Simulation summary

Task: estimate the r²SCAN result for the (100) face of G-La2Si2O7 [No. 14] (remark: perhaps lowered by a distortion).
Answer: surface energy per unit area 0.82 J m-2

Q: What does a hydrogen-like model (on r2SCAN's band mass) give for Co at an interstitial site (Co(i)) in MgTa2N3 [No. 193] (remark: a hydrogen-like estimate)?
A: The acceptor level above the VBM is 0.00 eV and the depth of the defect's deepest level from the nearer band edge is 0.00 eV.

Q: What does r2SCAN+rVV10 give for the (13-3) surface of Hg3SeS2 [Cc]?
A: The surface energy per unit area is 0.35 J m-2.

Q: What does r²SCAN give for Ba3Fe2O6 [No. 14]?
A: The ρ is 5.66 g cm⁻³, the energy relative to competing phases is 12 meV/atom and the energy of cohesion is 5.37 eV atom⁻¹.

Q: What does r²SCAN give for Hf3TaFe8 [No. 156]?
A: The shear modulus of elasticity is 96 GPa and the modulus of elasticity is 239 GPa.

Task: estimate the HSE06 result for Ag2HgSiSeS3 [No. 8].
Answer: theoretical smallest direct gap 1.58 eV

Q: What does r²SCAN give for the (121) surface of Co4Ni [I4/m]?
A: The vacuum work function is 4.98 eV.

Q: What does the study of adsorption in HSE06 (starting from r2SCAN's structures) give for the (210) surface of TaCoB2 [Pnma]?
A: The HSE06-calculated hydrogen adsorption energy ΔE_H is -0.87 eV, the HSE06-calculated nitrogen adsorption energy ΔE_N is -1.25 eV and the HSE06 adsorption energy of H relative to that of N is 0.38 eV.

Q: What does r²SCAN give for Ti6Ni16Ge7 [No. 225]?
A: The net magnetic moment μ is 0.00 μB per atom.

Task: estimate the r²SCAN result for skutterudite CoP3.
Answer: ρ 4.44 g cm⁻³, energy relative to competing phases -122 meV/atom, energy of cohesion 4.23 eV atom⁻¹ and density of states at the Fermi level 0.01 per eV per atom
When CoP3 (Im-3) is measured, the density is 4.41 g/cm³ (skutterudite, 298 K, X-ray density).

Q: What does r2SCAN+U+rVV10 give for Mn7Sb10O18Br8 [No. 2]?
A: The largest local moment is 4.21 μB, the saturation magnetisation μ_0M_s is 0.00 T and the magnetic energy difference ΔE = E_other − EFM (lowest-energy other order) is -5 meV per magnetic atom.

Task: estimate the HSE06 result for Bi2SiTe4 [R-3m].
Answer: theoretical bandgap energy 0.83 eV

Q: What does r2SCAN+rVV10 give for Sc3GaO6 [No. 206]?
A: The ρ is 4.41 g cm⁻³, the energy relative to competing phases is 46 meV/atom and the energy of cohesion is 6.71 eV atom⁻¹.

Q: What does r²SCAN give for YMoN2 [No. 2]?
A: The net magnetic moment μ is 0.00 μB per atom.

Q: What does r2SCAN+U give for the (101) face of BaV4O9 [No. 13]?
A: The surface energy per unit area is 0.71 J m-2.

Task: estimate the HSE06, as a correction to r2SCAN+rVV10 result for the (010) face of Sr3As4 [No. 43] (remark: about 0.4 eV more on a face of like energy).
Answer: E_vac − E_VBM (HSE06) 3.74 eV and electron affinity χ calculated with HSE06 2.60 eV

Q: What does r²SCAN give for BaNb7O9 [No. 123]?
A: The E_surf for the lowest-energy termination of the most easily formed face is 0.87 J m-2 and the work function Φ for the most stable facet and termination is 3.01 eV.

Q: What does r²SCAN give for Ra2NiScPO3 [P4/nmm]?
A: The net magnetic moment μ is 0.00 μB per atom.

Task: estimate the r²SCAN result for Mg3BN3 [No. 123].
Answer: volume per atom 10.6 Å³ per atom
Measurements on Mg3BN3 (P63/mmc) find a volume of 12.46 Å³/atom (diffraction).

Q: What does r²SCAN give for Sc32AlSb31 [No. 229]?
A: The E_form is -0.66 eV atom⁻¹.

Task: estimate the HSE06 result for Cd2OS [No. 122].
Answer: theoretical smallest direct gap 1.32 eV, bandgap calculated with spin–orbit coupling (SOC) 1.32 eV, ρ 5.58 g cm⁻³ and energy relative to competing phases 46 meV/atom

Task: estimate the r²SCAN result for a neutral Ru vacancy (V(Ru)) in LiWRu2 [No. 225].
Answer: M_tot(with vacancy) − M_tot(pristine) 0.00 μB

Task: estimate the HSE06 result for LiVP4O12·6H2O [No. 15].
Answer: theoretical smallest direct gap 4.21 eV

Task: estimate the r²SCAN result for PtGe4 [No. 68].
Answer: E_form -0.04 eV atom⁻¹